First-principles data

Crystal & Space group & System & lab value & Method & Remark & Result \\
\hline
KNiAu3C6N6 & P312 & B substituting for C, 1 in 12 & - & PBEsol+DMFT & - & largest lasting moment of a d shell in the paramagnet 1.780 μB; largest instantaneous moment of a d shell 1.854 μB \\
MgHgS2 & Cm, No. 8 & - & - & WC & - & mean electron mass 0.15 electron masses \\
Cu2ZnSnS4 & I-4, No. 82 & Bi(Zn), 1 of 4 replaced & - & PET-OMat-S (machine-learned potential) & - & substitution energy 2.25 eV \\
Ag6SiSO8 & I41/amd, No. 141 & - & a = 7.06, c = 17.66 Å (diffraction) & r2SCAN & - & lattice constant a 6.926 Å; lattice constant c 18.06 Å; density 6.405 g/cm³; mean distance to the nearest neighbour 1.827 Å; mean distance from Si to its 4 nearest neighbours 1.645 Å \\
CoVS3 & P21/m & neutral S vacancy (4-fold site), 30-atom cell, from the pure elements & - & r2SCAN+rVV10 & doubtful & defect formation energy 1.95 eV \\
Mg2ZnN2(1 1 0) & I4/mmm, No. 139 & 13.3 Å thick & - & r2SCAN & - & surface energy 0.72 J/m² \\
V2CrC2 & Cmc21, No. 36 & - & - & r2SCAN & - & energy of formation -0.40 eV per atom \\
MgCoZn11 & P-1, No. 2 & - & - & AM05 & - & density of states within about 0.4 eV of the Fermi level 0.352 states/eV per atom \\